According to DFT (r2SCAN), trigonal Mg3S2Te (#164) (-2% strain applied along the [11-20] axis) has an energy difference ΔE with respect to the unstrained lattice of 3.060 meV per atom and a uniaxial stress σ (positive in tension) of -2.427 GPa.

According to rev-vdW-DF2, monoclinic AsSe2 (#12) has a cell volume per atom of 25.4 Å³ per atom.

At the SevenNet-l3i5 (machine-learned potential) level, tetragonal Ag6GeO8S (#141) (ε_biax = +0.5% in the (001) plane) shows an energy difference ΔE with respect to the unstrained lattice of 0.132 meV per atom and an average in-plane stress (tensile positive) of 0.282 GPa.

In the lab, unstrained CoGe (P213) shows a band gap of 0 eV (metallic, no gap). At the BLYP level, FeSi-type cobalt monogermanide (ε_biax = -2.4% in the (001) plane) shows a computed bandgap of 0.00 eV.

At the hybrid DFT (HSE06) level, TcPt3O6 (Cmmm) (+3% biaxial strain in the (010) plane) shows an average DOS within approximately ±0.2 eV of the Fermi level of 0.155 states/eV per atom, an energy difference ΔE with respect to the unstrained lattice of 27.68 meV per atom and an average in-plane stress (tensile positive) of 13.03 GPa.

At the DFT (PBEsol) level, InAl3SbAs3 (Pmm2) shows an orientationally averaged effective hole mass (harmonic average) of 0.159 m₀, a Hill shear modulus of 32.69 GPa, a Hill-averaged Young's modulus of 83.55 GPa, a Poisson's ratio (Hill) of 0.278 and an empirical Vickers hardness estimate of 4.936 GPa.

Experiment gives F6MnSn (LiSbF6 type, R-3) a density of 3.98 g/cm³ (pycnometry). At the DFT (PBEsol) level, triclinic F6MnSn (#2) shows an a of 5.507 Å, a length of lattice vector b of 5.510 Å, a unit-cell edge length c of 5.671 Å, a density of 3.869 g/cm3 and an avg. NN distance rNN of 2.001 Å.

At the rVV10 level, Fe2CoGe (P4/mmm) shows a cell volume per atom of 12.0 Å³ per atom.